Computed values

r2SCAN gives a (11-23)-oriented rhombohedral Ce2Os3Si surface (#166) a surface energy of 1.6 J/m2.

r2SCAN gives arsenolite (arsenious oxide) (#227) a volume of 18 Å³/atom. Measurements on it find a volume of 16.97 Å³/atom (295 K, diffraction).

r2SCAN predicts that Ca8Gd15AuO32 (C2/m) has a calculated band gap of 2.5 eV.

r2SCAN predicts that the (110) surface of Ba2PtAu2 (Cmce) has a work function of 1.7 eV.

r2SCAN gives trigonal ordered Cd0.25Zn0.75O (#156) a formation energy of -1.5 eV/atom.

r2SCAN gives hexagonal N2WZn (#194) a volume of 10 Å³/atom.

r2SCAN predicts that orthorhombic Ac2CuO4 (#57) has a formation energy of -2.8 eV/atom.

r2SCAN gives monoclinic LuO4Tm (#11) a formation energy of -3.3 eV/atom.

HSE06 predicts that KNaTl2Te4 (P4/mcc) has a calculated least direct gap of 0.29 eV and a calculated band gap with spin-orbit coupling of 0.12 eV.

r2SCAN predicts that Ba4Sb2O (Pnma) has a net magnetic moment of 0.0 μB/atom.

HSE06 predicts that cubic AsLi7O2 (#227) has a calculated band gap of 3.1 eV.

RPBE gives a (0 0 1)-oriented surface of monoclinic thorium diarsenide (ThAs2) (#11) an adsorption energy of N by RPBE of 0.81 eV.

HSE06 gives orthorhombic ordered Hf0.25Ti0.75Sn2O4 (#21) a calculated band gap of 2.1 eV.

r2SCAN predicts that cubic Al9Ru16Ta7 (#225) has a mean energy of a set of vacancies of 3.09 eV.

r2SCAN gives tetragonal AgHZr (#129) a volume of 14 Å³/atom.

r2SCAN predicts that orthorhombic ordered Mg0.5Zn0.5BeSe2 (#31) has a density of 4.26 g/cm³ and a cohesive energy of 3.62 eV/atom.

r2SCAN predicts that the (001) surface of ThNbGe (P4/nmm) (remark: on (001), next to Th) has a barrier to splitting gaseous CH4 in r2SCAN of 0.89 eV, a transition-state energy for splitting CH4 in r2SCAN of 0.89 eV and an energy of CH4's fragments side by side in r2SCAN of -0.82 eV.

r2SCAN gives RbCa2Mo2O8(OH)·H2O (Cm) an electron self-trapping energy of 1.07 eV and a depth of the self-trapped electron's level of 2.24 eV.

r2SCAN predicts that a (0001)-oriented dhcp lanthanum metal surface (#194) (remark: on the second side of (0001)) has a barrier to splitting gaseous CH4 in r2SCAN of 0.85 eV, an energy of CH4's fragments side by side in r2SCAN of -0.76 eV and a transition-state energy for splitting CH4 in r2SCAN of 0.85 eV.

r2SCAN predicts that hexagonal AgAl3Au2O15Y6 (#189) has a net magnetic moment of 0.0 μB/atom.

r²SCAN+U gives tetragonal chromium ferrite (Fe2CrO4) (#91) an overpotential of oxygen evolution of 1.00 V, a free energy of the step from OH to O of 1.98 eV and a free energy of adsorbed OH of -0.32 eV.

r²SCAN+rVV10 gives trigonal AuPt2Sb2Te4 (#164) a net magnetic moment of 0.0 μB/atom.

r²SCAN+rVV10 gives the (0001) surface of KNbTe2 (P63/mmc) (remark: may be polar) a surface energy of 0.9 J/m2.

r2SCAN predicts that a (1 3 -2)-oriented monoclinic Cs8HfMo6O24 surface (#12) has a surface energy of 0.3 J/m2.

HSE06 predicts that trigonal Al2CuLa3O9 (#165) has a calculated band gap of 2.4 eV.

r²SCAN+rVV10 predicts that tetragonal AuCs4I3 (#123) has a volume of 45 Å³/atom.

HSEsol gives triclinic Ag7AuBi6Cl42Cs14 (#2) a density of 4.33 g/cm³ and an energy above competing phases of 8 meV/atom.

r²SCAN+rVV10 gives tetragonal Co4Ga5Li2Na (#129) a density of 5.59 g/cm³, an energy above competing phases of 62 meV/atom, a cohesive energy of 3.46 eV/atom and a states at Fermi level of 0.36 per eV per atom.

r²SCAN+rVV10, without spin-orbit coupling, averaged at 300 K, over all directions gives monoclinic CsGeSe2 (#12) a mean hole mass of 4.00 mₑ.

r2SCAN predicts that a (0 1 0)-oriented orthorhombic BiIn3Mg3 surface (#65) (slab: large) has an adsorption energy of Cl by r2SCAN of -0.98 eV.

r2SCAN gives TiAs2 (I4/mcm) a net magnetic moment of 0.0 μB/atom.

r2SCAN predicts that rhombohedral gallium(III) selenate (Ga2(SeO4)3) (#148) has a net magnetic moment of 0.0 μB/atom.